Calculated properties

Q: What does HSE06@PBE give for the O5Ta2 (010) surface (Cmmm, orthorhombic) (film 13.0 angstroms in thickness)?
A: The calculated band-gap energy is 2.79 eV.
As measured, bulk O5Ta2 (Amm2) has a band gap of 4.0 eV (powder, diffuse reflectance).

Q: What does r2SCAN give for Co2Fe3Pt (P2/m, monoclinic)?
A: The calculated band-gap energy is 0.00 eV.

Q: What does r²SCAN+SOC give for Ce (Fm-3m)?
A: The calculated band-gap energy is 0.00 eV.
When Ce (β, hexagonal, P63/mmc) is measured, the band gap is 0 eV (metallic, no gap).

Q: What does PBEsol0 give for stishovite (O2Si) (P42/mnm, tetragonal)?
A: The calculated band-gap energy is 8.39 eV.
Experiment gives O2Si (P42/mnm) an optical gap of 8.75 eV (single crystal, 290 K, optical absorption threshold).

Task: estimate the PBE result for Gd4LuO12Sc3 (P-1, triclinic).
Answer: calculated band-gap energy 3.02 eV

Task: estimate the LDA result for a (110)-oriented film of AsIn (thickness ~11 Å, N replacing the outermost As atoms).
Answer: calculated band-gap energy 0.00 eV

Q: What does LDA give for CaMgSnPBr3 (Pmmm)?
A: The calculated band-gap energy is 0.00 eV.

Task: estimate the HSE06@PBE result for a two-dimensional crystal of ordered Bi2Se2.5Te0.5 (C2/m, monoclinic) (1 ML).
Answer: calculated band-gap energy 1.42 eV

Task: estimate the LDA+SOC result for a sheet of MoReS4 (Pmma) (1 layer).
Answer: calculated band-gap energy 0.00 eV

Q: What does revPBE+D3(BJ) give for a two-dimensional crystal of ordered GaTe0.5Se0.5?
A: The calculated band-gap energy is 1.83 eV.

Q: What does WC give for a (001) slab of cuprostibite (Cu2Sb) (film 12.3 angstroms in thickness)?
A: The calculated band-gap energy is 0.00 eV.
Experimentally, bulk Cu2Sb (P4/nmm) has a band gap of 0 eV (a metal, no gap).

Task: estimate the PW91 result for a two-dimensional crystal of HfSSe (P3m1, trigonal) (1 ML).
Answer: calculated band-gap energy 0.79 eV

Q: What does PBE+D3(BJ) give for a two-dimensional crystal of SSeW (R3m, rhombohedral) (1 ML)?
A: The calculated band-gap energy is 1.79 eV.
Measurements on SSeW (R3m) find an optical gap of 1.77 eV (film, 1 layer, 295 K, micro-photoluminescence peak).

Q: What does LDA give for a (001)-oriented film of CuNi (~8 Å thick ({311} of the parent cubic lattice), outermost Cu replaced by Mn)?
A: The calculated band-gap energy is 0.00 eV.

Task: estimate the LDA result for the (010) surface of SnSi2CGe2 (Cm) (7.4 Å film).
Answer: calculated band-gap energy 0.26 eV

Task: estimate the PBE result for the AlInO3 (11-20) surface (R3c, rhombohedral) (film 10.4 angstroms in thickness).
Answer: calculated band-gap energy 1.78 eV

Q: What does LDA give for the Al3AsP2 (11-20) surface (P3m1, trigonal) (film 9.8 angstroms in thickness)?
A: The calculated band-gap energy is 0.82 eV.

Task: estimate the HSE06@PBE result for TlI (Cmcm).
Answer: calculated band-gap energy 2.53 eV
When it is measured, the band gap is 2.8 eV.

Task: estimate the HSE06@PBE result for the AsF6K (11-20) surface (R-3, rhombohedral) (film 3.7 angstroms in thickness).
Answer: calculated band-gap energy 8.37 eV

Q: What does HSE06 give for the α-O2Te (001) surface (P41212, tetragonal) (film 9.3 angstroms in thickness)?
A: The calculated band-gap energy is 3.65 eV.
When bulk O2Te (α, P41212) is measured, the optical gap is 3.75 eV.

Task: estimate the B3LYP result for cubic perovskite O3SrTi.
Answer: calculated band-gap energy 3.67 eV
Experimentally, it has a band gap of 3.1 eV (powder, diffuse reflectance).

Q: What does r2SCAN give for the Hg2S2TeZn (100) surface (Imm2, orthorhombic) (film 6.4 angstroms in thickness)?
A: The calculated band-gap energy is 1.51 eV.

Task: estimate the HSE06@PBE result for the (100) surface of In2AlN3 (Cmc21) (15.4 Å film).
Answer: calculated band-gap energy 1.73 eV

Q: What does HSEsol give for the AlAs3In2 (11-20) surface (P3m1, trigonal) (film 6.4 angstroms in thickness)?
A: The calculated band-gap energy is 1.05 eV.